{"compound": "ScHfC2", "space_group": "No. 166", "method": "r2SCAN with the coupling to phonons", "electronic specific heat coefficient γ calculated with r2SCAN [mJ/(mol K²)]": 6.04}
{"compound": "ScZrS2", "space_group": "No. 194", "method": "GGA-PBEsol", "shear modulus [GPa]": 61, "Young's modulus E [GPa]": 159}
{"compound": "Cu3PSe3S", "space_group": "No. 8", "method": "AMSET without the carriers' screening of phonons (r2SCAN's bands fitted to HSE06's, with spin-orbit coupling)", "AMSET-calculated electron mobility μ_e at 300 K [cm²/(V s)]": 276, "AMSET power factor at 300 K and optimal electron doping [μW/(cm K²)]": 15.8, "thermoelectric power from AMSET for 10¹⁹ electrons/cm³ at 300 K [uV/K]": -252, "maximum n-type thermoelectric figure of merit at 300 K for an assumed κ_L": 0.37, "μ_e (AMSET, 300 K, second-best axis) [cm²/(V s)]": 243, "1/τ_POP (electrons, pure crystal, 300 K) [per ps]": 11.3}
{"compound": "Cs3TlHf2O6", "space_group": "No. 40", "method": "r²SCAN", "ρ_calc [g/cm³]": 6.91, "energy relative to competing phases [meV/atom]": 43, "cohesive energy [eV per atom]": 5.36}
{"compound": "Y4Pd3Al", "space_group": "No. 25", "method": "r²SCAN", "volume [Å³ per atom]": 23}
{"compound": "Hf2Zr6Ta2O21", "space_group": "No. 46", "system": "(411)-oriented surface", "method": "r²SCAN", "surface energy σ [J m-2]": 1.7}
{"compound": "KMgBi", "space_group": "No. 129", "method": "HSE", "calculated E_g^dir [eV]": 1.05, "lab value": "band gap = 0.02 eV (single crystal, 5.2 K, scanning tunnelling spectroscopy)"}
{"compound": "Pb2Bi", "space_group": "No. 164", "method": "r²SCAN", "ρ_calc [g/cm³]": 11.02, "energy relative to competing phases [meV/atom]": 83, "cohesive energy [eV per atom]": 2.56, "total DOS at the Fermi energy [per eV per atom]": 0.54}
{"compound": "HfMo2O8", "space_group": "P-3m1", "method": "HSE06 with spin-orbit coupling where it matters, averaged at 300 K, over all directions", "direction-averaged hole mass from HSE06 [m_e]": 4.76}
{"compound": "BeCrB3O7", "space_group": "No. 160", "method": "r2SCAN+U", "maximum local magnetic moment [μ_B]": 2.36, "saturation magnetization [T]": 0.00, "lowest energy among non-FM spin configurations, referenced to FM [meV per magnetic atom]": -8}
{"compound": "Rb2Na2Sn2Sb2BrCl", "space_group": "P-3m1", "system": "(10-14) surface", "method": "r2SCAN+rVV10", "surface energy σ [J m-2]": 0.4}
{"compound": "InBi3Sb6", "space_group": "R-3m", "method": "r2SCAN+rVV10", "plasma frequency for light polarized along a [eV]": 7.55, "ω_p (E ∥ b) [eV]": 7.55, "ω_p,c [eV]": 7.49, "highest Drude plasma frequency along any direction [eV]": 7.55}
{"compound": "K3AgAl4O8", "space_group": "No. 14", "system": "(10-1)-oriented surface", "method": "r2SCAN+rVV10", "surface energy σ [J m-2]": 1.3}
{"compound": "L11 CoPt", "system": "(0001)-oriented surface", "method": "r²SCAN", "surface energy σ [J m-2]": 1.9}
{"compound": "Ca2RuC18H18Br6", "space_group": "No. 147", "method": "HSE", "calculated E_g^SOC [eV]": 2.16}
{"compound": "SnGeO3", "space_group": "No. 148", "system": "(0001)-oriented surface", "method": "r2SCAN+rVV10", "VBM depth below vacuum [eV]": 5.3}